Ba2NbSnO6 in No. 123 was studied in DFT (r2SCAN) (remark: doubtful), where its density of states within about 0.2 eV of the Fermi level equals 0.253 states/eV per atom.
Within AM05, Rb2GeS3 in No. 12 (+3% biaxial strain in the (001) plane) is found to have a volume of 33.1 Å³/atom. As measured, unstrained Rb2GeS3 (C2/m) has a volume of 30.40 Å³/atom (296 K, diffraction).
Within DFT-PBE, CuPt-ordered Al0.5Ga0.5As is found to have a bulk modulus of 64 GPa.
Within PBE+D3(BJ), SnF2Br2 in Cmmm (on the lattice of TiF2Br2) is found to have a mean electron mass of 0.37 m_e.
Sn2Si3 in C2/m was studied in HSE06@PBE, where its theoretical smallest direct gap equals 0.830 eV.
h-BN in P63/mmc (-2.4% biaxial strain in the (0001) plane) was studied in rev-vdW-DF2, where its strain normal to the (0001) plane equals -0.439 %.
Within PET-OMat-S (machine-learned potential), tetragonal WSi2 in No. 139 (-2.25% biaxial strain in the (100) plane) is found to have a lowest optical phonon at the zone centre (negative if imaginary) of 263.2 cm⁻¹.
Within DFT-PBE, HgZnSeTe in No. 25 is found to have a volume of 29.8 Å³/atom.
SnGe4SeTe4 in No. 160 (+0.75% uniaxial strain along [0001]) was studied in DFT-PBEsol, where its theoretical band gap equals 0.40 eV.
Within DFT-PBE, cubic perovskite CaRuO3 is found to have an energy of formation of -1.67 eV/atom.
Within PBE+D3(BJ), MoReS2Se2 in No. 156 is found to have a density of states within about 0.2 eV of the Fermi level of 0.485 states/eV per atom.
ZnSnO2 in No. 99 was studied in PBE0@PBE, where its theoretical smallest direct gap equals 3.296 eV.
NbReSe2Te2 in P3m1 was studied in PBE+D3(BJ), where its energy of formation equals -0.31 eV/atom.
HgInGaSe4 in Aem2 (at 1 GPa) was studied in DFT-PBEsol, where its volume equals 25.8 Å³/atom.
Within CHGNet 0.3.0 (machine-learned potential), VMoN2 in No. 164 (-1.5% biaxial strain in the (0001) plane) is found to have an energy relative to the unstrained cell of 4.572 meV/atom and a mean in-plane stress, positive in tension of -5.542 GPa.
SrCaHf2O6 in No. 25 was studied in WC (remark: doubtful), where its hole mass (harmonic mean over directions) equals 1.742 m_e.
Be12Cr in No. 139 (on the lattice of Be12Ta) was studied in DFT-PBE, where its net moment equals 0.13 μB/atom. In experiments on unstrained Be12Cr (Mn12Th type, I4/mmm), the saturation moment per atom is 0.023 μB.
Within SevenNet-0 (machine-learned potential), CuInS2 in No. 194 is found to have a volume of 23.4 Å³/atom. As measured, CuInS2 (I-42d) has a volume of 21.04 Å³/atom (diffraction).
Within DFT-PBE, SrSc2SnO6 in No. 155 is found to have an energy of formation of -2.69 eV/atom.
ordered LiCl0.8Br0.2 in No. 166 was studied in DFT-PBEsol, where its mean electron mass equals 0.45 m_e.
Within DFT-PBEsol, Cs2TiCl3Br3 in R3m (at 3 GPa) is found to have a lattice constant a of 7.022 Å, a lattice constant c of 17.10 Å, a density of 4.501 g/cm³, a mean distance to the nearest neighbour of 2.636 Å, a shortest distance from Br to its first shell of neighbours of 2.494 Å and a longest distance from Br to its first shell of neighbours of 2.494 Å.
Within PET-OMAD-S (machine-learned potential), Sr2CaMoO6 in No. 87 is found to have a lowest optical phonon at the zone centre (negative if imaginary) of -85.52 cm⁻¹.
Within DFT-PBEsol, InBPAs in Pmm2 (remark: doubtful) is found to have a density of states within about 0.2 eV of the Fermi level of 0.094 states/eV per atom.
Within PBE+D3(BJ), B3 AlP is found to have a volume of 20.2 Å³/atom.
HfZrVTe6 in P3m1 (+3% uniaxial strain along [1-100]) was studied in PBE+D3(BJ), where its density of states within about 0.2 eV of the Fermi level equals 0.484 states/eV per atom, its spin polarisation near the Fermi level equals 41.38 %, its largest spin moment on one atom equals 1.394 μB and its uniaxial stress, positive in tension equals 1.748 GPa.
Ba2S3 in I41md (+4.5% uniaxial strain along [001]) was studied in DFT-PBEsol, where its mean electron mass equals 0.60 m_e.
TiZrCN in No. 160 was studied in DFT-PBEsol, where its energy of formation equals -1.43 eV/atom.
Within DFT (LDA), GaP in No. 186 (on the lattice of InP) (remark: without LO-TO splitting) is found to have a top optical phonon of 280 cm-1. Experiment gives unstrained GaP (F-43m) a highest zone-centre phonon of 364.2 cm⁻¹ (far-infrared ellipsometry).
BiAlO3 in No. 160 (at 7.5 GPa) was studied in HSE06@PBE, where its theoretical smallest direct gap equals 3.815 eV.
Al4PAs2Sb in No. 156 was studied in DFT-PBEsol, where its theoretical band gap equals 0.46 eV.
Within DFT-PBEsol, monoclinic WO3 in P21/c is found to have an energy of formation of -2.21 eV/atom. In experiments on it, the formation enthalpy is -842.7 kJ/mol (monoclinic, 298 K).
In2GaP3 in No. 119 (-1% biaxial strain in the (110) plane) was studied in DFT-PBEsol, where its lowest optical phonon at the zone centre (negative if imaginary) equals 61.04 cm⁻¹.